Crystal	Symmetry	System	Method	Remark	Result	lab value
orthorhombic LaHfNO₂	Pmma, No. 51	at 9 GPa	DFT-r2SCAN	-	unit cell dimension a 5.836 angstrom; cell parameter along the b axis 3.917 angstrom; unit cell dimension c 5.862 angstrom; density ρ 9.007 g/cm3; mean nearest-neighbour distance 2.123 angstrom; minimum distance from O to its nearest neighbors 2.005 angstrom	-
monoclinic Sc₃In₂N₅	C2/m, No. 12	-0.5% uniaxial strain along [001]	DFT-PBEsol	-	unit cell dimension a 10.65 angstrom; cell parameter along the b axis 3.225 angstrom; unit cell dimension c 7.794 angstrom; density ρ 6.153 g/cm3; mean nearest-neighbour distance 2.232 angstrom; minimum distance from Sc to its nearest neighbors 2.199 angstrom	-
trigonal HgAs₂O₆	P3̄1m, No. 162	+0.75% biaxial strain in the (0001) plane	DFT-PBEsol	-	unit cell dimension a 4.944 angstrom; unit cell dimension c 4.972 angstrom; density ρ 7.044 g/cm3; mean nearest-neighbour distance 1.917 angstrom; minimum distance from As to its nearest neighbors 1.860 angstrom; longest As–X distance (X = first-shell neighbor) 1.860 angstrom	unstrained HgAs2O6 (PbSb2O6 type, P-31m): a = 4.84, c = 4.98 Å
trigonal NaLiS₂	P3m1, No. 156	-	DFT-PBEsol	-	unit cell dimension a 4.220 angstrom; unit cell dimension c 9.838 angstrom; density ρ 2.058 g/cm3; mean nearest-neighbour distance 2.443 angstrom	-
orthorhombic TlCoTiO₄	Pnma, No. 62	-	PBE+U	-	unit cell dimension a 9.653 angstrom; cell parameter along the b axis 7.124 angstrom; unit cell dimension c 5.535 angstrom	-
WReSnSe6	Cm	-	PBE+D3(BJ)	-	unit cell dimension a 12.00 angstrom; cell parameter along the b axis 3.178 angstrom; unit cell dimension c 10.53 angstrom; density ρ 8.298 g/cm3; mean nearest-neighbour distance 2.578 angstrom; cell angle beta (conventional cell) 106.3 °	-
RbFeF3	Pm-3m	-	DFT-PBEsol	not the ground state	unit cell dimension a 4.134 angstrom; density ρ 4.659 g/cm3; mean nearest-neighbour distance 2.238 angstrom	a = 4.174 Å
tetragonal Li₂Sr₃V₄O₁₃	I4/mmm, No. 139	-	PBE+U	-	unit cell dimension a 3.859 angstrom; unit cell dimension c 33.10 angstrom	-
orthorhombic TaWSi₄	Cmmm, No. 65	-	DFT-PBEsol	-	unit cell dimension a 4.576 angstrom; cell parameter along the b axis 7.978 angstrom; unit cell dimension c 4.573 angstrom; density ρ 9.490 g/cm3; mean nearest-neighbour distance 2.645 angstrom	-
orthorhombic Mg₃PAs	Pmm2, No. 25	-	DFT-PBEsol	-	unit cell dimension a 4.231 angstrom; cell parameter along the b axis 4.334 angstrom; unit cell dimension c 6.199 angstrom; density ρ 2.612 g/cm3; mean nearest-neighbour distance 2.608 angstrom; minimum distance from P to its nearest neighbors 2.583 angstrom	-
tetragonal GeBiGaSe₄	I4̄m2, No. 119	at 2 GPa	DFT-PBE	-	unit cell dimension a 5.651 angstrom; unit cell dimension c 10.74 angstrom; density ρ 6.461 g/cm3; mean nearest-neighbour distance 2.712 angstrom; minimum distance from Ga to its nearest neighbors 2.563 angstrom; longest Ga–X distance (X = first-shell neighbor) 2.831 angstrom	-
monoclinic PtCrO₂	C2/m, No. 12	-3% uniaxial strain along [001]	DFT-PBE	-	unit cell dimension a 4.988 angstrom; cell parameter along the b axis 2.992 angstrom; unit cell dimension c 6.163 angstrom; density ρ 10.32 g/cm3; mean nearest-neighbour distance 1.979 angstrom; minimum distance from Cr to its nearest neighbors 1.972 angstrom	-
monoclinic Sb₂AsPF	C2/m, No. 12	-2% biaxial strain in the (001) plane	PBE+D3(BJ)	-	unit cell dimension a 10.68 angstrom; cell parameter along the b axis 3.839 angstrom; unit cell dimension c 11.39 angstrom; density ρ 5.779 g/cm3; mean nearest-neighbour distance 2.373 angstrom; minimum distance from As to its nearest neighbors 2.459 angstrom	-
Mg4GeSiO8	P3m1	-	DFT-PBE	-	unit cell dimension a 6.037 angstrom; unit cell dimension c 4.906 angstrom; density ρ 3.495 g/cm3; mean nearest-neighbour distance 1.822 angstrom; minimum distance from Mg to its nearest neighbors 2.043 angstrom; longest Mg–X distance (X = first-shell neighbor) 2.279 angstrom	-
tetragonal SnWO₅	I4mm, No. 107	at 6 GPa	DFT-PBE	-	unit cell dimension a 5.314 angstrom; unit cell dimension c 8.965 angstrom; density ρ 5.019 g/cm3; mean nearest-neighbour distance 1.851 angstrom; minimum distance from Sn to its nearest neighbors 1.970 angstrom; longest Sn–X distance (X = first-shell neighbor) 1.983 angstrom	-
hexagonal MgMn₆Sn₆	P6/mmm, No. 191	no spin	DFT-PBEsol	-	unit cell dimension a 5.236 angstrom; unit cell dimension c 8.758 angstrom; density ρ 8.514 g/cm3; mean nearest-neighbour distance 2.669 angstrom	MgMn6Sn6 (P6/mmm): a = 5.517, c = 9.032 Å (powder, X-ray diffraction)